At the DFT (PBEsol) level, cubic Ru2Hg2O7 (Fd-3m) shows a calculated bandgap energy of 0.0 eV.

According to HSE06 hybrid DFT, SnZnO2 (Pm) (at 2 GPa) (remark: doubtful: the step to a band edge, which was taken from another method's bands, may not hold here) has a calculated bandgap energy of 0.5 eV.

According to HSE06 hybrid DFT, hexagonal HgGaSSe (P-6m2) (keeping the InGaSSe lattice) has a calculated bandgap energy of 0.7 eV.

At the DFT (PBEsol) level, cubic KCaHfNbO6 (F-43m) shows a calculated bandgap energy of 2.5 eV.

According to HSE06@PBE, a sheet of SnGeSe4 has a calculated bandgap energy of 0.8 eV.

At the MS2 level, rhombohedral LiTaF3 (R-3) shows a calculated bandgap energy of 0.4 eV.

At the r2SCAN+D3(BJ) level, monoclinic Mo4Se3Te5 (Pm) (at a pressure of 2 GPa) shows a calculated bandgap energy of 0.0 eV.

According to DFT (PBE), orthorhombic In5Sb4Bi (Imm2) ((001) plane strained biaxially by +1.5%, remaining dimensions unchanged) has a calculated bandgap energy of 0.0 eV.

According to vdW-DF, V3ReS6Se2 (P3m1) (on the lattice of Mo3ReS6Se2) has a calculated bandgap energy of 0.0 eV.

Experimentally, GaP (wurtzite, P63mc) has a band gap of 2.13 eV (nanostructure, 4 K). According to GW (G0W0 from PBE), wurtzite GaP has a calculated bandgap energy of 2.0 eV.

At the DFT (PBE) level, trigonal B3AlN2As2 (P3m1) (keeping the B3AlN2P2 lattice) shows a calculated bandgap energy of 0.0 eV.

According to DFT (PBEsol), Ge2SiN4 (Cc) (+2.4% biaxial strain in the (001) plane) has a calculated bandgap energy of 2.1 eV.

At the r2SCAN+rVV10 level, monoclinic AuAgSn3 (C2) (sheared by +3.6% between the [001] and [010] axes) shows a calculated bandgap energy of 0.0 eV.

Experiment gives unstrained Ga0.5In0.5Sb (alloy, F-43m) a band gap of 0.43 eV. According to r2SCAN meta-GGA, CuPt-ordered InGaSb2 (R3m) (under uniaxial strain of +2% in the [11-20] direction) (remark: doubtful: so small a gap may close between the k-points) has a calculated bandgap energy of 0.1 eV.

According to DFT-LDA, Mo3SnS8 (Pmm2) (+2.4% biaxial strain in the (010) plane, other dimensions held) has a calculated bandgap energy of 0.0 eV.

According to DFT (PBE), trigonal MgCd5O6 (P3m1) (remark: doubtful: the gap is so narrow that the bands may be crossed or inverted) has a calculated bandgap energy of 0.1 eV.

At the r2SCAN meta-GGA level, orthorhombic WMoS6 (Amm2) ((001) plane strained biaxially by +4.5%, remaining dimensions unchanged) shows a calculated bandgap energy of 0.0 eV.

At the DFT (PBEsol) level, LiGaHf2O6 (Pmm2) (on the lattice of LiInHf2O6) shows a calculated bandgap energy of 1.5 eV.

At the revPBE level, hexagonal HfCo3P2 (P6/mmm) shows a calculated bandgap energy of 0.0 eV.

According to DFT (PBEsol), Cd2AsI (R-3m) has a calculated bandgap energy of 0.0 eV.

As measured, unstrained HfS2 (P-3m1) has a band gap of 1.9 eV. At the MS2 level, HfS2 (P-3m1) (on the lattice of HfSe2) shows a calculated bandgap energy of 1.5 eV.

At the WC level, tetragonal RuCoPd2Si8 (P4mm) (-3% biaxial strain parallel to (001)) shows a calculated bandgap energy of 0.0 eV.

At the DFT (PBEsol) level, trigonal SrLa2Hf3O9 (P-3m1) shows a calculated bandgap energy of 0.0 eV.

According to PBE0@PBE, cristobalite-like BAsO4 has a calculated bandgap energy of 7.1 eV.